DFT results

When the (010) face of Zn₃Se₂S (space group Cc, no. 9) (terminated by Zn₂Se₂ over Zn₂SeS and, on the other side, terminated by Zn₂SeS over Zn₂SeS) is calculated with r2SCAN, the surface energy γ̄ (mean of top and bottom surfaces) is 0.45 J m-2 and the azimuthally averaged mean surface stress (tensile > 0) is 0.3 N/m. We ran HSE06 on Al on Pb's site in Na4PbO4 (space group P-1) and found that its (0/-) thermodynamic transition level above the valence band edge is 1.63 eV and its (0/-) thermodynamic transition level below the conduction band edge is 1.19 eV. When Be₃ZnSe₄ (space group P-43m, no. 215) is calculated with r²SCAN with HSE06 band edges, the p-type Fermi-level pinning energy relative to the valence band maximum is -0.46 eV and the n-type doping limit below the CBM is 0.81 eV. When the (111) face of Sc₂MgS₄ thiospinel (terminated by a half layer of Sc over Mg, from the bulk band edges) is calculated with HSE06, the ionisation energy is 5.90 eV. We ran HSE06 on P_Al in ordered In₀.₅Al₀.₅P (space group P-4m2, no. 115) and found that its (2+/+) thermodynamic transition level above the valence band edge is 1.10 eV, its (2+/+) thermodynamic transition level below the conduction band edge is 1.17 eV, its (+/0) thermodynamic transition level above the valence band edge is 1.30 eV, its (+/0) thermodynamic transition level below the conduction band edge is 0.97 eV, its (0/-) thermodynamic transition level above the valence band edge is 1.88 eV and its (0/-) thermodynamic transition level below the conduction band edge is 0.40 eV. When Ag and Ca on each other's sites in CaAg (space group Cmcm) (charge: 0) is calculated with r2SCAN, the formation energy of a close antisite pair is 1.75 eV. We ran r2SCAN on a substitutionally disordered alloy of La₀.₂₅Mg₀.₇₅CoGe (space group P4/nmm, no. 129) and found that its V/N is 16.9 Å3/atom. We ran r2SCAN on the (001) face of Pt₂PdY (space group P4/mmm, no. 123) (terminated by a half layer of Pt over YPd) and found that its Pt surface-atom displacement along the outward normal, referenced to the slab center is -0.24 Å. When the (111) surface of L12 ScPt3 (space group Pm-3m) (ending in ScPt3 over ScPt3) is calculated with r2SCAN, the Sc surface-atom displacement along the outward normal, referenced to the slab center is 0.01 Å and the Pt surface-atom displacement along the outward normal, referenced to the slab center is -0.03 Å. We ran r²SCAN with HSE06 band edges on Zn_In in stannite InZn₂CuS₄ (remark: further charges may be stable) and found that its zero-phonon energy for electron capture at a centre of charge 0 is 1.66 eV, its Franck–Condon relaxation energy on electron trapping by the 0 charge state is 0.11 eV, its luminescence peak if a centre of charge 0 captures an electron radiatively is 1.55 eV and its full width at half maximum of the emission band at room temperature for electron capture at charge 0 is 0.18 eV. We ran r²SCAN+rVV10 with HSE06 band edges on V_N in h-BN and found that its emission linewidth at room temperature for hole capture by the 0 charge state is 0.68 eV. When neutral V_S in stannite SnZnCu₂S₄ (S-rich) is calculated with r2SCAN, the ΔE_f is 1.99 eV. We ran HSE06 on K_C in 4H-SiC (site 2b at 1/3 2/3 0.44) (remark: further charges may be stable) and found that its (2+/+) thermodynamic transition level above the valence band edge is 1.55 eV, its (2+/+) thermodynamic transition level below the conduction band edge is 1.59 eV, its (+/0) thermodynamic transition level above the valence band edge is 2.21 eV, its (+/0) thermodynamic transition level below the conduction band edge is 0.93 eV, its (0/-) thermodynamic transition level above the valence band edge is 2.50 eV and its (0/-) thermodynamic transition level below the conduction band edge is 0.64 eV. We ran r²SCAN+rVV10 on a self-localized hole in WO₈P₂ (space group C2/m, no. 12) and found that its self-trapping energy E_ST is 1.05 eV, its level position above the VBM is 2.52 eV, its strain energy of the distorted lattice is 1.47 eV and its hopping barrier is 0.11 eV. We ran r2SCAN on the (100) face of yavapaiite-type SrGeP₂O₈ (space group C2/m, no. 12) (terminated by O over O and P) and found that its E − E_VBM of occupied surface states is 1.34 eV, its lowest empty surface level below the bottom of the conduction band is 0.74 eV and its isotropic part of the surface stress tensor (positive for tension) is 1.3 N/m. When the (-221) face of fibrous red P (terminated by P (out of 6 P) over 3 P (out of 7 P), 4 P, 4 P (out of 7 P), 5 P (out of 6 P) and 8 P, from the bulk band edges) is calculated with r²SCAN+rVV10, the electron affinity (EA) is 3.95 eV. We ran r2SCAN on the (0001) surface of Ba5In2Al2IrO13Cl (space group P63/mmc) (ending in half a plane of BaOCl over Al) and found that its on-site magnetic moment μ of the outermost Ir atoms is 0.80 μB. We ran r2SCAN on the (100) face of SnGa₃Pt₂Ca₂ (space group Cm, no. 8) (terminated by Ca over Ga) and found that its work function Φ is 2.84 eV. When the (100) surface of Y2Ag3BiS6 (space group C2/m) (ending in YAgS2 over YAgS2, from the bulk band edges) is calculated with r2SCAN, the electron affinity (EA) is 3.34 eV. We ran r2SCAN on the (011) face of NbLa₃O₇ (space group C222₁, no. 20) (terminated by O over O and O) and found that its surface energy γ is 0.77 J m-2. When the (111) surface of CsCl-type LaIn (space group Pm-3m) (ending in La over In and, on the other side, ending in In over La) is calculated with r2SCAN, the surface energy γ̄ (mean of top and bottom surfaces) is 0.95 J m-2 and the azimuthally averaged mean surface stress (tensile > 0) is 0.9 N/m. We ran r²SCAN+rVV10 with HSE06 band edges on Ptᵢ in 1T-PtS₂ (in the growth that favours it most) and found that its formation energy E_f of the defect with charge 0 for a Fermi level at the top of the valence band is 2.62 eV, its formation energy E_f of the defect with charge -1 for a Fermi level at the top of the valence band is 3.94 eV and its formation energy E_f of the defect with charge -2 for a Fermi level at the top of the valence band is 5.41 eV. When a dilute Cu solute in CaPtAl (space group Pnma) is calculated with r2SCAN (remark: it replaces Pt; with a chemical potential of -2.37 eV for the replaced atom), the solution energy referenced to the solute's elemental chemical potential is -0.08 eV. When C on N's site in AlN (space group F-43m) (in the growth that favours it most) is calculated with r²SCAN with HSE06 band edges, the ΔH_f (E_F = E_VBM + E_g/2) is 2.06 eV. As measured, MgCu2O3 (Pmmn) has a band gap of 1.0 eV. We ran r2SCAN on MgCu₂O₃ (space group Pmmn, no. 59) and found that its theoretical E_gap is 1.33 eV. When the (111) surface of Mg3Mo2Al18 (space group Fd-3m) (ending in Mg over 3 Al and, on the other side, ending in 3 Al over 3 Al and 6 Al) is calculated with r2SCAN, the surface energy γ̄ (mean of top and bottom surfaces) is 1.06 J m-2 and the azimuthally averaged mean surface stress (tensile > 0) is 2.6 N/m. When the (20-1) face of ZrCu₂Te₂Se (space group C2/m, no. 12) (terminated by Se over Te, from the bulk band edges) is calculated with HSE06, the electron affinity (EA) is 4.16 eV. We ran r²SCAN+rVV10 with HSE06 band edges on Sb_Ga in ordered Ga₀.₈₇₅Al₀.₁₂₅Sb (space group F-43m, no. 216) (site 4a at 0 0 0) (remark: further charges may be stable) and found that its zero-phonon energy for electron capture at a centre of charge +2 is 0.64 eV, its Franck–Condon relaxation energy on electron trapping by the +2 charge state is 0.11 eV, its mean energy of the phonons coupled to electron capture by a center of charge +2 is 17 meV, its lower bound on the HR factor for electron capture at charge +2 is 6.6, its configuration-coordinate crossing-point barrier for electron capture by the +2 charge state is 0.63 eV and its luminescence peak if a centre of charge +2 captures an electron radiatively is 0.53 eV. We ran r2SCAN on the (0001) face of InPt₂La (space group P6₃/mmc, no. 194) (terminated by a half layer of Pt over In and, on the other side, terminated by a half layer of Pt over La) and found that its surface energy γ̄ (mean of top and bottom surfaces) is 1.08 J m-2 and its azimuthally averaged mean surface stress (tensile > 0) is 1.2 N/m. When the (10-11) face of Zn₄MgY₃ (space group R-3m, no. 166) (terminated by a half layer of Zn over Mg and, on the other side, terminated by a half layer of Zn over Y, Zn, Y, Zn and Y) is calculated with r2SCAN, the surface energy γ̄ (mean of top and bottom surfaces) is 1.31 J m-2 and the azimuthally averaged mean surface stress (tensile > 0) is 0.8 N/m. When Hᵢ in ordered Mg₀.₅Cd₀.₅Te (space group P3m1, no. 156) (in the growth that favours it most) is calculated with r²SCAN+rVV10 with HSE06 band edges, the formation energy E_f of the defect with charge +1 for a Fermi level at the top of the valence band is 0.85 eV and the formation energy E_f of the defect with charge -1 for a Fermi level at the top of the valence band is 3.08 eV. When the (110) face of c-Na₃PSe₄ (terminated by a half layer of Na over Se, from the bulk band edges) is calculated with r2SCAN, the ionisation energy is 4.30 eV.